First-principles data

ScAgP2O7 (C2), at 300 kelvin by DFT-r2SCAN -> wavenumber below which modes carry 50% of the heat in a polycrystal with 100 nm grains 120 cm^-1, wavenumber below which modes carry 90% of the heat in a polycrystal with 100 nm grains 414 cm^-1
ZrCl3 (P6_3/mcm) by BLYP (remark: it relaxed far from the starting structure) -> a 11.201 Å, lattice parameter c 6.181 Å; vs experiment: a = 6.383, c = 6.139 Å
NaAgHg2Cl6 (C2/c) by r2SCAN+rVV10 -> electric field gradient (EFG) Vzz at mercury nuclei -25.7 ×10²¹ V/m², quadrupole asymmetry parameter for mercury 0.74, size of the Hg NMR quadrupolar coupling CQ 241 MHz, highest zero-field quadrupole resonance frequency of the Hg nuclei 131 MHz
Fe8MgSc3 (R3m) by r2SCAN + SOC -> magnetocrystalline anisotropy constant -0.067 MJ/m³, E_MAE -0.0092 meV per magnetic atom
GaCr2N MAX phase by r2SCAN + SOC -> local orbital moment on Cr for spin quantisation along the c axis -0.017 μ_B, m_orb(Cr) for M ∥ a -0.015 μ_B
BiIrBa2N (P4/mmm) by r2SCAN+rVV10 -> visible transmittance T_vis at a film thickness of 10 nm 49 %
Am2PbO2 (I4/mmm) by DFT-r2SCAN -> width of the energy range where the principal components of Re ε differ in sign 0.33 eV
ErOs2Si2 (I4/mmm) by DFT-r2SCAN -> electric field gradient (EFG) Vzz at osmium nuclei 18.0 ×10²¹ V/m², quadrupole asymmetry parameter for osmium 0.00, size of the Os NMR quadrupolar coupling CQ 374 MHz, highest zero-field quadrupole resonance frequency of the Os nuclei 187 MHz
WBiSbO6 (C2) by DFT-r2SCAN -> electron polaron effective mass 5.0 m₀, polaron effective mass mp* (holes) 6.1 m₀
Au2Cs2P2S6 (C2/m) by r2SCAN+rVV10 -> size of the Au NMR quadrupolar coupling CQ 714 MHz, highest zero-field quadrupole resonance frequency of the Au nuclei 357 MHz
CrFeRuGa (Imm2) by DFT-r2SCAN -> net magnetization 0.12 μ_B/atom
HgCd2O3 (R-3m), Cl on O's site, site 3b at 0 0 0.5, in equilibrium with the phases into which the crystal would decompose by r2SCAN with HSE06 band edges (remark: further charges may be stable) -> formation energy with the Fermi level at midgap 0.43 eV